Computed values

Q: What does hybrid DFT (HSE06) give for a neutral vacant In site (5-fold site) in a sheet of BiIn3Te6 (40 atoms/cell) (remark: doubtful: the cells may differ in a second way, such as a distortion that only some of them made, so their differences needn't come from the stated change)?
A: The work function φ is 4.18 eV.

Task: estimate the MACE-MPA-0 (machine-learned potential) result for the (110) surface of tetragonal CaY2Pd (space group P4/mmm, #123) (thickness t = 10.0 Å).
Answer: surface energy per unit area 0.61 J m-2

Task: estimate the DFT (PBEsol) result for the (010) surface of orthorhombic Pu (space group Fddd, #70) (thickness t = 4.1 Å).
Answer: density of states within about 0.2 eV of the Fermi energy 3.698 states/eV per atom

Q: What does DFT (PBEsol) give for the (010) surface of monoclinic Ga6PAs5 (space group Cm, #8) (thickness t = 11.9 Å)?
A: The electron affinity χ is 4.12 eV.

Q: What does DFT (r2SCAN) give for the neutral Cu interstitial in monoclinic Ag2AuGaF6 (space group C2/m, #12) (30 atoms/cell)?
A: The displacement d_max of the most displaced host atom is 0.724 Å.

Q: What does hybrid DFT (HSE06) give for the (110) surface of cubic VMo (space group Pm-3m, #221) (thickness t = 8.6 Å)?
A: The density of states within about 0.2 eV of the Fermi energy is 0.645 states/eV per atom.

Q: What does DFT (r2SCAN) give for substitutional Ni on the Mg site in tetragonal Mg2GeO4 (space group I41/amd, #141) (1 out of 8)?
A: The total spin moment ms of the cell is 1.999 Bohr magnetons, the largest atomic spin magnetic moment is 1.648 Bohr magnetons and the median energy of optical transitions is 11.55 eV.

Q: What does DFT (PBEsol) give for a (0001) film of CoPd (approximately 8 Å thick, {111} in cubic notation, with platinum replacing the outermost palladium)?
A: The work function φ is 5.42 eV.

Q: What does MACE-MPA-0 (machine-learned potential) give for the (010) surface of monoclinic BaNb2O6 (space group C2/m, #12) (thickness t = 7.8 Å)?
A: The surface energy per unit area is 0.56 J m-2.

Q: What does hybrid DFT (HSE06) give for the (101) surface of tetragonal Fe2PtPdNi2 (space group P4/mmm, #123) (thickness t = 10.2 Å) (remark: doubtful: it includes the strain energy of another functional's geometry)?
A: The surface energy per unit area is 1.73 J m-2.

Q: What does DFT (PBEsol) give for the (0001) surface of MgNi2Cu3 (space group R-3m) (12.5 Å film)?
A: The surface energy per unit area is 1.30 J m-2.

Task: estimate the r2SCAN+D3(BJ) result for a sheet of trigonal HgB2C8N8 (space group P-3m1, #164) (layer count 1).
Answer: computed Eg^dir 5.267 eV

Q: What does HLE17 give for the (10-10) surface of rhombohedral Cd2HgO3 (space group R-3m, #166) (thickness t = 5.9 Å)?
A: The ionization potential (IP) is 6.34 eV.

Q: What does DFT (LDA) give for the (100) surface of Ti2PtNi2 (space group P4/mbm) (6.7 Å film)?
A: The density of states within about 0.2 eV of the Fermi energy is 0.895 states/eV per atom.

Q: What does DFT (r2SCAN) give for the (101) surface of tetragonal VFe2Pt3 (space group P4/mmm, #123) (thickness t = 10.5 Å) (remark: doubtful)?
A: The work function φ is 4.71 eV.

Q: What does DFT (r2SCAN) give for the (001) surface of Ta5W6Mo (space group Immm) (20.3 Å film)?
A: The work function φ is 4.81 eV.

Q: What does hybrid DFT (HSE06) give for the (110) surface of WVO4 (space group I41md) (9.4 Å film)?
A: The ionization potential (IP) is 5.81 eV.

Q: What does r2SCAN+rVV10 give for Au substituting for Pt (site 1 of 4) in V2Pt9Ag (space group P4/mmm) (1 in 18)?
A: The ΔE_sub is 0.04 eV.

Task: estimate the HISS result for the (100) surface of orthorhombic HfNbTi2O8 (space group Cmmm, #65) (thickness t = 9.9 Å).
Answer: work function φ 4.86 eV

Q: What does DFT (PBEsol) give for the (111) surface of Cu3Au-type Ni3Sn (thickness t = 4.2 Å)?
A: The surface energy per unit area is 1.61 J m-2.

Task: estimate the DFT (r2SCAN) result for orthorhombic Sb3Te4 (space group Cmmm, #65).
Answer: atomic volume 33.8 Å3/atom

Q: What does hybrid DFT (HSE06) give for ScPd (space group Cmcm) (remark: doubtful: it includes the strain energy of another functional's geometry)?
A: The E_f is -1.02 eV atom⁻¹.
When ScPd (Pm-3m) is measured, the formation enthalpy is -178.6 kJ/mol (powder, direct synthesis calorimetry).

Task: estimate the DFT (PBEsol) result for the (110) surface of cubic MnAu2Zn (space group Fm-3m, #225) (thickness t = 4.4 Å).
Answer: computed E_gap 0.00 eV

Task: estimate the DFT (PBEsol) result for Bi substituting for Na in Na (space group Im-3m) (1 in 32).
Answer: ΔE_sub -1.08 eV